Calculated properties

HSE06@PBE gives BaMgTe2O7 (space group Ama2, no. 40) (+1.5% uniaxial strain along [100]) a calculated lowest direct band-gap energy E_dir of 3.766 eV.
HSE06@PBE predicts that Y2GeSiO7 (space group Pm, no. 6) (+2% biaxial strain in the (001) plane) has a calculated lowest direct band-gap energy E_dir of 5.889 eV.
GGA-PBEsol predicts that 3C-SiC (space group F-43m) (at 12 GPa) has a calculated lowest direct band-gap energy E_dir of 4.510 eV. Experiment gives SiC (3C, F-43m) at ambient pressure a smallest direct gap of 6.0 eV (298 K).
GGA-PBEsol gives an atomically thin sheet of ordered Hf0.5Zr0.5Se2 a calculated lowest direct band-gap energy E_dir of 0.386 eV.
HSE predicts that ordered Sc0.5In0.5N (space group P4/mmm, no. 123) has a calculated lowest direct band-gap energy E_dir of 2.091 eV.
r²SCAN predicts that rock-salt NaBr (space group Fm-3m) has a calculated lowest direct band-gap energy E_dir of 5.028 eV. In the lab, it shows a band gap of 7.5 eV (NaCl structure).
PBE0@PBE predicts that KLiTa2O6 (space group Pmm2, no. 25) (+1.6% uniaxial strain along [010]) has a calculated lowest direct band-gap energy E_dir of 4.742 eV.
WC gives ordered W0.75Mo0.25S2 (space group P-6m2, no. 187) a calculated lowest direct band-gap energy E_dir of 1.360 eV. As measured, W0.75Mo0.25S2 (alloy, P63/mmc) has a band gap of 2.27 eV (1 layer, 300 K, scanning tunnelling spectroscopy).
HSE gives Sr2PbHfO6 (space group Fm-3m, no. 225) a calculated lowest direct band-gap energy E_dir of 4.159 eV.
HSE predicts that Pb4SnS5 (space group I4/mmm, no. 139) (at 4 GPa) has a calculated lowest direct band-gap energy E_dir of 0.237 eV.
HSE06@PBE gives Al2O3 (space group R3m) (+0.75% biaxial strain in the (0001) plane) a calculated lowest direct band-gap energy E_dir of 5.906 eV. In experiments on unstrained Al2O3 (α (sapphire), R-3c), the band gap is 8.8 eV.
GW (G₀W₀@PBE) predicts that B3 aluminum antimonide (+1.6% biaxial strain in the (001) plane) has a calculated lowest direct band-gap energy E_dir of 2.112 eV. In the lab, unstrained AlSb (zincblende, F-43m) shows a smallest direct gap of 2.4 eV.
HSE06@PBE gives InOBr (space group Pmmn) (+4.5% uniaxial strain along [010], other dimensions held) a calculated lowest direct band-gap energy E_dir of 3.034 eV.
GFN1-xTB (tight binding) gives an atomically thin sheet of ordered W0.5Mo0.5Se2 (+2.25% uniaxial strain in its plane, at right angles to a shortest lattice vector) a calculated lowest direct band-gap energy E_dir of 1.520 eV.
PBE+D2 gives Sn3Ge5Se7Te (space group Pm, no. 6) (+5.4% shear strain between [100] and [010]) a calculated lowest direct band-gap energy E_dir of 0.562 eV.
GGA-PBEsol predicts that tetragonal zirconia (+2.4% biaxial strain in the (001) plane) has a calculated lowest direct band-gap energy E_dir of 3.609 eV. In the lab, ZrO2 (tetragonal, P42/nmc) shows a smallest direct gap of 5.87 eV (film, nanostructure, 5 nm layers in Al2O3 nanolaminate, Al2O3 absorption subtracted, optical transmission and reflection).
HSE gives ZrHf3O8 (space group P2/m) a calculated lowest direct band-gap energy E_dir of 5.533 eV.
rev-vdW-DF2 gives Pb4P2S5Te2 (space group R-3m, no. 166) (remark: doubtful: the gap is so narrow that the bands may be crossed or inverted) a calculated lowest direct band-gap energy E_dir of 0.074 eV.
HSE06@PBE predicts that gallium phosphide (space group R-3m, no. 166) (+2.4% biaxial strain in the (0001) plane) has a calculated lowest direct band-gap energy E_dir of 1.602 eV. When unstrained GaP (F-43m) is measured, the smallest direct gap is 2.78 eV (298 K, at zone centre).
HSE gives K2CdHgCl6 (space group P4/mmm, no. 123) (at 3 GPa) a calculated lowest direct band-gap energy E_dir of 3.334 eV.
HSE gives CuAu-I ordered In0.5Ga0.5As (at 3 GPa) a calculated lowest direct band-gap energy E_dir of 1.014 eV. Experimentally, In0.5Ga0.5As (alloy, F-43m) at ambient pressure has a band gap of 0.81 eV.
HSE gives Sc2AlN3 (space group P-3m1, no. 164) a calculated lowest direct band-gap energy E_dir of 3.027 eV.
vdW-DF-cx gives ZnPbO2 (space group P4mm, no. 99) (+1.6% uniaxial strain along [110], other dimensions held) (remark: doubtful: it relaxed to a cell whose proportions differ from the given one's by over 8%) a calculated lowest direct band-gap energy E_dir of 2.020 eV.
HSE06@PBE gives Ge2SnSiO8 (space group P1, no. 1) (-2.25% biaxial strain in the (001) plane) a calculated lowest direct band-gap energy E_dir of 5.198 eV.